{"formula": "Ra2MnZn2As2O2", "sg": "I4/mmm", "xc": "r²SCAN", "states at the Fermi level [per eV per atom]": 0.049}
{"formula": "C16H13BrO2", "sg": "P21, No. 4", "xc": "r2SCAN+rVV10", "formation energy [eV/atom]": -0.11}
{"formula": "Sc3SnS6", "sg": "R-3, No. 148", "xc": "r²SCAN", "electrons per atom (filled shells, Sc 3d)": 1.6, "electrons per atom (filled shells, Sn 5s)": 1.5, "band centre from the valence band top (filled shells, Sn 5s) [eV]": -6.82, "electrons per atom (filled shells, Sn 5p)": 1.8, "electrons per atom (filled shells, S 3p)": 4.8, "band centre from the valence band top (filled shells, S 3p) [eV]": -3.35}
{"formula": "Sc8RhPd2", "sg": "C2/m, No. 12", "xc": "r²SCAN", "mean Bader basin volume (Sc) [Å³]": 13.9, "mean Bader basin volume (Rh) [Å³]": 41.5, "mean Bader basin volume (Pd) [Å³]": 37.8}
{"formula": "KGdGe2O6", "sg": "C2/c, No. 15", "xc": "HSE06", "computed least direct gap [eV]": 5.39}
{"formula": "Sc2ReSi2", "sg": "P4/mbm, No. 127", "xc": "r²SCAN", "colour CIELAB (L*)": 74, "colour CIELAB (a*)": 3, "colour CIELAB (b*)": -4, "colour CIELAB (C*)": 5}
{"formula": "RbCdNiCl6", "sg": "C2", "xc": "r2SCAN+U+rVV10", "electron mass (along b) [m_e]": 2.1}
{"formula": "KMnScS3", "sg": "Cmcm", "xc": "r²SCAN", "field gradient Vzz (K) [×10²¹ V/m²]": 0.90, "field gradient's asymmetry (K)": 0.53, "quadrupole coupling size (K) [MHz]": 1.31, "highest NQR line (K) [MHz]": 0.686, "field gradient Vzz (Mn) [×10²¹ V/m²]": -3.19, "field gradient's asymmetry (Mn)": 0.10}
{"formula": "Ce2(SeO3)3", "sg": "Pnma, No. 62", "xc": "r2SCAN+U", "formation energy [eV/atom]": -2.11}
{"formula": "Dy3Tl5", "sg": "Cmcm, No. 63", "xc": "r²SCAN", "electrons per atom (filled shells, Dy 5d)": 2.1, "band centre from the Fermi level (filled shells, Dy 5d) [eV]": -2.11, "electrons per atom (filled shells, Tl 6s)": 1.3, "band centre from the Fermi level (filled shells, Tl 6s) [eV]": -6.74, "electrons per atom (filled shells, Tl 6p)": 2.0, "band centre from the Fermi level (filled shells, Tl 6p) [eV]": -2.57}
{"formula": "CsYAs2S7", "sg": "C2, No. 5", "xc": "r2SCAN+rVV10 shifted to the HSE06 gap", "refractive index at long wavelengths": 2.22, "electronic permittivity": 4.91, "refractive index at 589 nm": 2.34, "birefringence at long wavelengths": 0.058, "birefringence at 589 nm": 0.087, "onset of direct absorption at 1 per μm [eV]": 2.94}
{"formula": "Tl4SnS3", "sg": "P4/ncc, No. 130", "xc": "r2SCAN+rVV10", "mean Bader charge (Tl) [e]": 0.51, "mean Bader charge (Sn) [e]": 0.95, "mean Bader charge (S) [e]": -1.00}
{"formula": "AuCu3-type YIn3", "xc": "r²SCAN", "volume [Å³/atom]": 24.6, "experiment": "volume = 24.33 Å³/atom (diffraction)"}
{"formula": "Hf2RhAs", "sg": "P21/m, No. 11", "xc": "r²SCAN", "resistivity times mean free path along worst axis [×10⁻¹⁶ Ω m²]": 20.8}
{"formula": "Fe2Rh3Zn", "sg": "P4/mmm, No. 123", "xc": "r²SCAN", "magnetisation [T]": 1.34, "spin polarisation at Fermi level [%]": -28}
{"formula": "C6H9ClN2O6S", "sg": "P21, No. 4", "xc": "r2SCAN+rVV10", "mean Bader basin volume (C) [Å³]": 10.7, "mean Bader basin volume (H) [Å³]": 4.1, "mean Bader basin volume (O) [Å³]": 16.1, "mean Bader basin volume (N) [Å³]": 13.9, "mean Bader basin volume (S) [Å³]": 5.6, "mean Bader basin volume (Cl) [Å³]": 5.3}
{"formula": "Sc2AgGe2", "sg": "P4/mbm, No. 127", "xc": "r²SCAN", "unscreened plasma energy of free electrons [eV]": 3.68, "least unscreened plasma energy over polarisations [eV]": 3.41, "lowest plasmon [eV]": 15.61, "sunlight absorbed by an opaque piece [%]": 50, "daylight through a 10 nm film [%]": 29, "width of hyperbolic range [eV]": 0.00}
{"formula": "Cs2Sc2USe6", "sg": "C2/m, No. 12", "xc": "r2SCAN+rVV10", "distance to the next valence band of its spin [eV]": 0.00}
{"formula": "Ba2NiUO6", "sg": "Fm-3m, No. 225", "xc": "r2SCAN+U", "bulk modulus [GPa]": 125}
{"formula": "BaY2CoO5", "sg": "Pnma", "xc": "r2SCAN+U", "field gradient Vzz (Ba) [×10²¹ V/m²]": 10.4, "field gradient's asymmetry (Ba)": 0.02, "quadrupole coupling size (Ba) [MHz]": 59.2, "highest NQR line (Ba) [MHz]": 29.6, "field gradient Vzz (Co) [×10²¹ V/m²]": 9.60, "field gradient's asymmetry (Co)": 0.54}
{"formula": "Ta2CoIrSn2", "sg": "Pm, No. 6", "xc": "r²SCAN", "electrons per atom (filled shells, Sn 5s)": 1.3, "band centre from the valence band top (filled shells, Sn 5s) [eV]": -7.88, "electrons per atom (filled shells, Sn 5p)": 3.0, "band centre from the valence band top (filled shells, Sn 5p) [eV]": -2.95}
{"formula": "Ca2Pd4GaAl3", "sg": "P-4m2, No. 115", "xc": "r²SCAN", "remark": "metallic, and in good metals electrons carry most of the heat", "bulk over shear modulus": 4.72, "longitudinal sound speed [km/s]": 4.57, "transverse sound speed [km/s]": 1.86, "mean sound speed [km/s]": 2.10, "Debye temperature [K]": 235, "minimum lattice thermal conductivity [W/(m K)]": 0.65}
{"formula": "Ba2ZrH8", "sg": "Pnma, No. 62", "xc": "r²SCAN", "nearest neighbours (Zr–H) [Å]": 1.99, "nearest neighbours (Ba–H) [Å]": 2.65}
{"formula": "Na8GeSi6O18", "sg": "R-3m, No. 166", "xc": "r²SCAN", "mean electron effective mass [m_e]": 0.49}
{"formula": "Ti2CoIr2AuAl2", "sg": "P-4m2, No. 115", "xc": "r²SCAN", "field gradient Vzz (Ti) [×10²¹ V/m²]": -0.54, "field gradient's asymmetry (Ti)": 0.20, "quadrupole coupling size (Ti) [MHz]": 3.23, "highest NQR line (Ti) [MHz]": 0.689, "field gradient Vzz (Co) [×10²¹ V/m²]": 0.99, "field gradient's asymmetry (Co)": 0.00}
{"formula": "Hf2Te3", "sg": "R-3, No. 148", "xc": "HSE06", "computed band gap with spin-orbit coupling [eV]": 0.00}
{"formula": "Pd3Au3Te8", "sg": "R-3m", "xc": "r2SCAN+rVV10", "wavelength (dip in reflectance) [nm]": 620, "reflectance (dip in reflectance) [%]": 48}
{"formula": "TiSiTe6", "sg": "C2/m", "xc": "r2SCAN+rVV10", "mean Bader basin volume (Ti) [Å³]": 10.7, "mean Bader basin volume (Si) [Å³]": 17.0, "mean Bader basin volume (Te) [Å³]": 34.5}
{"formula": "CaMg5S6", "sg": "C2/m, No. 12", "xc": "HSE06", "computed band gap [eV]": 4.13}
{"formula": "Rb2BaPb2S4", "sg": "C2/m, No. 12", "xc": "r2SCAN+rVV10", "computed band gap [eV]": 1.53}
{"formula": "TaV3C2As2", "sg": "P3m1", "xc": "r²SCAN", "states at Fermi level with spin-orbit coupling [per eV per atom]": 0.49}
{"formula": "Sr2ScPt3As4", "sg": "P-4m2", "xc": "r²SCAN", "absorption of a small sphere in water (400 to 700 nm) [μm²/μm³]": 15, "absorption of a small sphere in water (700 to 1350 nm) [μm²/μm³]": 9.7}